{"compound": "In2AlP2As", "space_group": "Cm, monoclinic", "system": "with the lattice vectors of In2GaP2As", "method": "HSE06", "computed Eg^dir [eV]": 1.685}
{"compound": "C28H18N2O2", "space_group": "P21/c, monoclinic", "system": "at 1.5 gigapascals", "method": "MN15", "computed Eg^dir [eV]": 2.409, "experiment": "C28H18N2O2 (P21/c): optical gap = 1.7 eV (film, UV-vis absorption edge)"}
{"compound": "MgZnGa2Al2O8", "space_group": "Imm2, orthorhombic", "system": "(001)-plane biaxial strain: -1%", "method": "evGW0@r²SCAN", "computed Eg^dir [eV]": 6.493, "median optical transition energy E_med [eV]": 14.56}
{"compound": "Pb2Zn3S5", "space_group": "R3m, rhombohedral", "system": "at 4.5 gigapascals", "method": "HSE06", "computed Eg^dir [eV]": 1.623}
{"compound": "BaGe7P12", "space_group": "R-3, rhombohedral", "system": "(0001)-plane biaxial strain: +2%", "method": "RS-DDH", "computed Eg^dir [eV]": 1.552}
{"compound": "C4H6O2Te2", "space_group": "P-1, triclinic", "method": "RS-DDH+SOC", "computed Eg^dir [eV]": 2.530}
{"compound": "InB2N3", "space_group": "P63/m, hexagonal", "system": "at 2 gigapascals", "method": "rVV10", "computed Eg^dir [eV]": 1.914}
{"compound": "delafossite ScCuO2", "space_group": "R-3m, rhombohedral", "system": "(11-20)-plane biaxial strain: +4.5%", "method": "DD-PBE0", "computed Eg^dir [eV]": 3.712, "experiment": "unstrained ScCuO2 (3-layer polytype, R-3m): optical gap = 3.88 eV (powder, UV-vis absorption spectra)"}
{"compound": "Tl4CdHgTe4", "space_group": "P2/m, monoclinic", "method": "r²SCAN", "remark": "doubtful: it relaxed to a cell whose proportions differ from the given one's by over 8%", "computed Eg^dir [eV]": 0.870}
{"compound": "BaCaSr2Zn2Bi4", "space_group": "Cm", "system": "+3% biaxial strain in the (001) plane", "method": "B3PW91", "computed Eg^dir [eV]": 0.511}
{"compound": "HgZn6Te7", "space_group": "R3m, rhombohedral", "method": "mTASK", "computed Eg^dir [eV]": 1.525}
{"compound": "K4LiCuAsBi", "space_group": "Cm, monoclinic", "method": "HSE06", "computed Eg^dir [eV]": 1.539}
{"compound": "C2N2O", "space_group": "Cmce, orthorhombic", "method": "PBEsol0", "computed Eg^dir [eV]": 7.282, "median optical transition energy E_med [eV]": 11.13}
{"compound": "Ti4Ru6Bi2SbAs", "space_group": "Cm, monoclinic", "system": "(001)-plane biaxial strain: -2%", "method": "HSE06", "computed Eg^dir [eV]": 0.779}
{"compound": "C6H9GaF3NO", "space_group": "P21/c, monoclinic", "method": "HSE06+D3(BJ)", "computed Eg^dir [eV]": 4.871}
{"compound": "CdI2-type NiO2", "system": "ε_[1-100] = +1.6%, uniaxial", "method": "PBEsol0", "computed Eg^dir [eV]": 3.544}
{"compound": "HgZn5Te6", "space_group": "P3m1, trigonal", "method": "GLLB-SC", "computed Eg^dir [eV]": 0.947}
{"compound": "C4H4N8", "space_group": "P21/c, monoclinic", "method": "HISS", "computed Eg^dir [eV]": 3.944}
{"compound": "C18H8N4O2", "space_group": "C2/m", "system": "at 4 GPa", "method": "HSE06+D3(BJ)", "computed Eg^dir [eV]": 2.532}
{"compound": "CuAlSiTe4", "space_group": "I-4, tetragonal", "system": "under biaxial strain of -3% in the (001) plane, other dimensions fixed", "method": "M06-HF", "computed Eg^dir [eV]": 6.727}
{"compound": "SiBi4Te7", "space_group": "P-3m1, trigonal", "system": "(0001)-plane biaxial strain: +0.75%", "method": "r²SCAN+rVV10", "computed Eg^dir [eV]": 0.689}
{"compound": "CdTiO3", "space_group": "Pnma", "system": "-0.8% uniaxial strain along [001]", "method": "GW (G₀W₀@PBE)", "computed Eg^dir [eV]": 3.673, "median optical transition energy E_med [eV]": 6.915, "experiment": "unstrained CdTiO3 (Pnma): band gap = 2.8 eV (powder, diffuse reflectance)"}
{"compound": "C5H5ClIN", "space_group": "P21/m, monoclinic", "system": "ε_[001] = -1.5%, uniaxial", "method": "HSE06+D3", "computed Eg^dir [eV]": 3.111, "hole effective mass (harmonic mean over directions) [m₀]": 3.220}
{"compound": "SrBiF5", "space_group": "Immm, orthorhombic", "method": "TPSS", "computed Eg^dir [eV]": 4.224}
{"compound": "Cd2Zn3S2Te3", "space_group": "R3m, rhombohedral", "system": "(0001)-plane biaxial strain: -2%", "method": "GGA-PBEsol", "remark": "doubtful: the gap is so narrow that the bands may be crossed or inverted", "computed Eg^dir [eV]": 0.026}
{"compound": "MgB2Te4", "space_group": "I4/m, tetragonal", "method": "TASK", "computed Eg^dir [eV]": 0.879}
{"compound": "Pb3CdSe2Te2", "space_group": "R-3m, rhombohedral", "system": "under biaxial strain of +1.5% in the (11-20) plane, other dimensions fixed", "method": "LDA", "computed Eg^dir [eV]": 0.779}
{"compound": "Ag6GeSO8", "space_group": "I41/amd, tetragonal", "system": "(001)-plane biaxial strain: +0.5%", "method": "HSE06", "computed Eg^dir [eV]": 0.776}
{"compound": "Mg2LaTaO6", "space_group": "C2/m, monoclinic", "method": "GGA-PBEsol", "computed Eg^dir [eV]": 3.220}
{"compound": "α-quartz GeO2", "space_group": "P3121, trigonal", "system": "-3% [0001] uniaxial strain, lateral dimensions fixed", "method": "LDA", "computed Eg^dir [eV]": 3.601, "experiment": "unstrained GeO2 (hexagonal, quartz type, P3121): band gap = 6.6 eV"}
{"compound": "C2H5N3O3", "space_group": "Cc", "system": "at 2 GPa", "method": "HSE06+D3(BJ)", "computed Eg^dir [eV]": 4.734}
{"compound": "Mg3Sn2ZnO6", "space_group": "P4mm", "system": "at 1.5 GPa", "method": "DD-r²SCANH", "computed Eg^dir [eV]": 3.360}